r2SCAN+U gives epsilon-Fe2O3 a mean atomic volume of 11 Å3/atom. In the lab, it shows a volume of 10.56 Å³/atom (diffraction).